First-principles data

mTASK predicts that KTaAs2 in I-42d (+1.6% biaxial strain in the (001) plane) has a calculated Eg (direct) of 1.178 eV. PBEsol predicts that Na2ThP2 in P-3m1 (+1.5% uniaxial strain along [0001]) has a strain energy per atom of 0.777 meV atom⁻¹ and a tension-positive uniaxial stress of 0.679 GPa. DD-RSH-CAM predicts that PbMnF6 in R-3 has a net spin moment of 0.4 μB per atom. PBEsol predicts that stannite Cu2HgGeS4 in I-42m (+1% biaxial strain in the (110) plane) has a calculated band gap of 0.0 eV. Experimentally, unstrained Cu2HgGeS4 (high-temperature orthorhombic, Pmn21) has a band gap of 1.6 eV. PBEsol gives Cd2Pb2ZnSe5 in R3m a ΔEf of -0.4 eV atom⁻¹. HSE06 gives BeCd2S2Se in Imm2 a calculated Eg (direct) of 2.291 eV. PBEsol gives CdYAl4 in Immm a ρ of 4.402 g cm⁻³, a mean nearest-neighbour (NN) spacing of 2.778 Å, a lattice parameter along the a axis of 4.437 Å, a lattice parameter b of 6.146 Å, a c-axis length of 8.556 Å and an average Cd-site bond length (14 nearest neighbors) of 3.103 Å. MACE-MPA-0 (machine-learned potential) predicts that HfLuNO2 in No. 24 has a ΔEf of -2.9 eV atom⁻¹. HSE06 gives Cu4LiNb in No. 216 a ΔEf of 0.2 eV atom⁻¹. PET-OMat-S (machine-learned potential) gives zinc blende cadmium sulfide a mean atomic volume of 26 Å³ per atom. When it is measured, the volume is 24.81 Å³/atom (diffraction). SCAN+rVV10 predicts that VZrN2 in No. 174 has a density of states within about 0.4 eV of the Fermi energy of 0.435 states/eV per atom. PBEsol gives stannite-type copper zinc germanium sulfide (-1.5% biaxial strain in (001), no Poisson relaxation) (remark: without LO-TO splitting) a highest optical phonon frequency at Γ of 386 cm⁻¹. PBEsol predicts that GaZn2LiO4 in No. 121 has a static refractive index n(0) averaged over directions of 2.000. TM predicts that Al2Ti in No. 63 (remark: doubtful: it includes the strain energy of another functional's geometry) has a ΔEf of -0.4 eV atom⁻¹. r2SCAN gives InAlNb4Hf4 in No. 65 a ΔEf of -0.2 eV atom⁻¹. PBEsol+D3(BJ)-ATM gives MgAgCsTe2 in No. 119 (under uniaxial strain of -1.5% in the [100] direction) (remark: without LO-TO splitting) a highest optical phonon frequency at Γ of 264 cm⁻¹.